BaBe2(BO3)2 (Fddd): theory against experiment

Volume. Calculations give 10.9 Å³/atom with DFT (r2SCAN). In the lab it is 10.89 Å³/atom (diffraction).